Calculated properties

cubic In2Ge2O7 [Fd-3m, No. 227], uniaxial [110] strain of +1.2% by PET-OMat-S (machine-learned potential) => cell volume per atom 11.0 Å3/atom [observed: unstrained In2Ge2O7 (C2/m): volume = 12.54 Å³/atom (diffraction)]
tetragonal MgAg2F8 [I422, No. 97] by TM => cell volume per atom 12.6 Å3/atom
orthorhombic Ga4Al4P5As3 [Pmm2, No. 25] by GAM => cell volume per atom 21.9 Å3/atom
tetragonal CoPd4Ni2Cu [P4mm, No. 99], (001) in-plane biaxial strain of -1% by r²SCAN => cell volume per atom 13.0 Å3/atom
MgTa2O6 [P42/mnm], -4.5% biaxial strain in the (001) plane by MACE-MPA-0 (machine-learned potential) => cell volume per atom 11.1 Å3/atom [observed: unstrained MgTa2O6 (P42/mnm): volume = 11.38 Å³/atom (diffraction)]
tetragonal Pd6AuCu [P4/mmm, No. 123] by EAM (force field) => cell volume per atom 14.7 Å3/atom
hexagonal Sc3Pd2Al3Ga [P-6, No. 174] by PBEsol+D3(BJ)-ATM => cell volume per atom 16.9 Å3/atom
hexagonal Ni3Sn by DFT-LDA => cell volume per atom 12.0 Å3/atom [observed: volume = 12.89 Å³/atom (diffraction)]